Computed values

Within DFT (LDA), TiNbN2 [P4/mmm] (biaxial ε∥ = +0.8%, (110) plane) is found to have a volume of 9.9 Å³/atom.
Within SevenNet-l3i5+D3(BJ) (machine-learned potential), MgNiTi2O6 [R3] is found to have a lowest optical phonon at the zone centre (negative if imaginary) of 190.1 cm⁻¹.
ordered GaP0.4As0.6 [Cm] (under uniaxial strain of +1.5% in the [100] direction) was studied in DFT (PBEsol), where its volume equals 21.8 Å³/atom.
hexagonal lanthanum bromide [P63/m] was studied in DFT (r2SCAN), where its lattice constant a equals 8.071 Å, its lattice constant c equals 4.507 Å, its density equals 4.945 g/cm³ and its mean distance to the nearest neighbour equals 3.101 Å. In experiments on it, a = 7.97, c = 4.51 Å (Y(OH)3 type) and the density is 5.057 g/cm³ (298 K).
cubic perovskite BaRuO3 [Pm-3m] was studied in DFT (PBEsol), where its formation energy equals -1.85 eV/atom.
Within DFT (PBE), a two-dimensional crystal of CrFeBr6 (remark: not the ground state) is found to have a largest spin moment on one atom of 3.799 μB.
Within AM05, a two-dimensional crystal of HfSn3S7Se is found to have an ionization potential of 6.43 eV.
Within DFT (PBE), calcite-type vanadium borate [R-3c] (biaxial ε∥ = +1%, (0001) plane) is found to have a strain normal to the (0001) plane of -1.020 %.
Within DFT (PBE), ScZrH4 [R-3m] (in the ScTiH4 lattice) is found to have a density of states within about 0.2 eV of the Fermi level of 0.222 states/eV per atom.
B2 platinum manganese was studied in DFT (PBEsol) (remark: not the ground state; doubtful), where its density of states within about 0.2 eV of the Fermi level equals 0.733 states/eV per atom, its mean Fermi velocity equals 4.153 10⁵ m/s and its spin polarisation near the Fermi level equals -49.55 %.
Within DFT (PBEsol), ordered Sn0.5Ge0.5O [Cmc21] (pressurized to 3 GPa) is found to have a calculated smallest direct gap of 1.803 eV.
ZrTiO4 [Cmmm] was studied in GW (G₀W₀@PBE), where its calculated smallest direct gap equals 3.583 eV. In the lab, ZrTiO4 (alloy, Pbcn) shows a band gap of 3.65 eV (diffuse reflectance at room temperature).
Within DFT (r2SCAN), KBiZrTiO6 [Cm] (remark: doubtful) is found to have an electron effective mass of 2.20 m_e.
Within CHGNet 0.3.0 (machine-learned potential), a sheet of TiSTe is found to have a mean in-plane Young's modulus of the sheet of 25.24 N/m.
γ-silicon nitride [Fd-3m] was studied in DFT (PBEsol), where its volume equals 8.3 Å³/atom. Experimentally, Si3N4 (P63/m) has a volume of 10.40 Å³/atom (295 K, diffraction).
Within MACE-MPA-0 (machine-learned potential), Ga2Al2SbPAs2 [Aem2] (biaxial ε∥ = -4.5%, (010) plane) is found to have an energy relative to the unstrained cell of 43.45 meV/atom and a mean in-plane stress, positive in tension of -6.477 GPa.
nickel(II) sulfide [Fm-3m] (+4.5% [111] uniaxial strain, lateral dimensions fixed) was studied in DFT (PBE), where its uniaxial stress, positive in tension equals 6.381 GPa.
half-Heusler LuAuSn was studied in DFT (PBEsol), where its bulk modulus equals 96 GPa.
CoNi2B3 [C2/m] was studied in DFT (PBEsol), where its volume equals 7.8 Å³/atom.
HfTa8AlC6 [P-6m2] was studied in DFT (PBE), where its density of states within about 0.4 eV of the Fermi level equals 0.406 states/eV per atom.
GaAl2P3 [P3m1] was studied in DFT (LDA), where its volume equals 19.9 Å³/atom.
Within WC, aluminum tantalate [I-4m2] is found to have a calculated band gap of 2.28 eV.
Within HSE06@PBE, BaPbF2Cl2 [R-3m] is found to have a calculated band gap of 5.18 eV.
CaReSbBi [I4/mmm] was studied in MACE-MPA-0 (machine-learned potential), where its lowest optical phonon at the zone centre (negative if imaginary) equals -103.6 cm⁻¹.